{"compound": "Ca3InP3", "space_group": "Pnma", "method": "r²SCAN+rVV10", "total magnetic moment per atom [μB per atom]": 0.00}
{"compound": "spinel O4V2Zn", "method": "DFT-r2SCAN", "degree of elongation of the equilibrium particle shape": 1, "flatness of the equilibrium crystal habit": 1, "Wulff-averaged surface energy [J/m²]": 1.516, "formation energy ΔE_f for a 5 nm crystallite [eV/atom]": -2.277, "sphericity (Wulff construction)": 0.96}
{"compound": "(001) tetragonal As2BaNi2 surface", "system": "slab: large", "method": "DFT-r2SCAN", "ΔE_F* (r2SCAN) [eV]": -2.229}
{"compound": "Eu3InO", "space_group": "Pm-3m", "method": "a learned potential, quasi-harmonic to first order, on a structure that the potential relaxed and DFT didn't", "thermal expansion coefficient along the c axis at 300 K from a machine-learned potential [10⁻⁶/K]": 16.8}
{"compound": "La2O4", "space_group": "C2/m", "method": "an estimate of Ce³⁺'s light (PBEsol ΔSCF and a learned potential's force constants, scaled to measurement)", "est. Ce(III) 5d-to-4f transition energy in emission [eV]": 2.77}
{"compound": "AlTe", "space_group": "I4/mmm", "method": "r²SCAN+rVV10", "theoretical energy gap [eV]": 0.00}
{"compound": "FeGa15Si8Te8", "space_group": "C2", "method": "r²SCAN+rVV10", "max. atomic moment [μB]": 2.73, "saturation magnetisation μ_0M_s [T]": 0.00, "ferromagnetic stabilization energy relative to the lowest competing magnetic order [meV per magnetic atom]": -7}
{"compound": "Cu8Ge", "space_group": "I4/mmm", "method": "r²SCAN+rVV10", "incompressibility [GPa]": 163}
{"compound": "Ag2CdS2SiTe2", "space_group": "C2", "method": "r²SCAN+rVV10", "formation energy from the elements [eV/atom]": -0.35}
{"compound": "Rh5Sc2Te", "space_group": "Pbam", "method": "DFT-r2SCAN", "incompressibility [GPa]": 185}
{"compound": "orthorhombic Ba2SiO4", "space_group": "Pnma", "system": "neutral Si vacancy, Si-rich", "method": "DFT-r2SCAN", "defect formation enthalpy ΔH_f [eV]": 12.41}
{"compound": "CaO6Sr2W", "space_group": "I4/m", "method": "DFT-HSE06", "theoretical energy gap [eV]": 4.57, "measured": "CaO6Sr2W (double perovskite, P21/c): band gap 3.51 eV (powder, optical gap quoted from earlier work)"}
{"compound": "BPSi2", "space_group": "I-42d", "method": "GW (G0W0@r²SCAN)", "theoretical energy gap [eV]": 1.07}
{"compound": "Ca2Nb2O7", "space_group": "P2_1/c", "method": "DFT-HSE06", "theoretical energy gap [eV]": 5.96, "measured": "Ca2Nb2O7 (phase not stated): band gap 4.3 eV (powder)"}
{"compound": "(100) Ga2GeO5 surface", "space_group": "P-1", "system": "on: cation", "method": "DFT-r2SCAN", "H2O adsorption energy at a metal or metalloid cation site [eV]": -1.11, "NH3 adsorption energy at a metal or metalloid cation site [eV]": -1.33, "adsorption energy difference (H2O minus NH3) at a metal or metalloid cation site [eV]": 0.23}
{"compound": "MnCo2Al4", "space_group": "R-3m", "system": "(0001) surface", "method": "DFT-r2SCAN", "electron work function [eV]": 4.10}
{"compound": "Sc2Fe3Ir", "space_group": "R-3m", "method": "DFT-r2SCAN", "max. atomic moment [μB]": 2.75, "saturation magnetisation μ_0M_s [T]": 0.84, "abs(P(E_F)) [%]": 29, "ferromagnetic stabilization energy relative to the lowest competing magnetic order [meV per magnetic atom]": 176}
{"compound": "Heusler Co2GaMn", "method": "DFT-r2SCAN", "current spin polarization (I_maj − I_min)/(I_maj + I_min) [%]": 37, "lowest intraband plasma frequency over all polarization directions [eV]": 3.18, "maximum plasma frequency over all directions [eV]": 3.18, "ρλ [10⁻¹⁶ Ω m²]": 15.5, "ρ × λ (best axis) [10⁻¹⁶ Ω m²]": 15.5, "resistivity–mean free path product along the least favorable axis [10⁻¹⁶ Ω m²]": 15.5}
{"compound": "Mg3ZnTe4", "space_group": "Pmm2", "method": "DD-r²SCANH with spin-orbit coupling", "theoretical energy gap [eV]": 3.25}
{"compound": "AlTa3", "space_group": "Cmcm", "method": "DFT-r2SCAN", "shear modulus G [GPa]": 82, "Young's modulus of elasticity [GPa]": 216}
{"compound": "InMn7N2", "space_group": "Fm-3m", "method": "DFT-r2SCAN", "shear modulus G [GPa]": 79, "Young's modulus of elasticity [GPa]": 194}
{"compound": "As2Cu4Sr", "space_group": "R-3m", "method": "DFT-r2SCAN", "formation energy from the elements [eV/atom]": -0.41}
{"compound": "Ge7In16PbTe32", "space_group": "I-4", "method": "HSEsol", "V/N [Å³ per atom]": 35.4}
{"compound": "Ba3O9Y4", "space_group": "R32", "method": "DFT-r2SCAN", "degree of elongation of the equilibrium particle shape": 1.05, "flatness of the equilibrium crystal habit": 1, "Wulff area fraction of the main facet family [%]": 49, "Wulff-averaged surface energy [J/m²]": 0.95, "formation energy ΔE_f for a 5 nm crystallite [eV/atom]": -3.326, "sphericity (Wulff construction)": 0.92}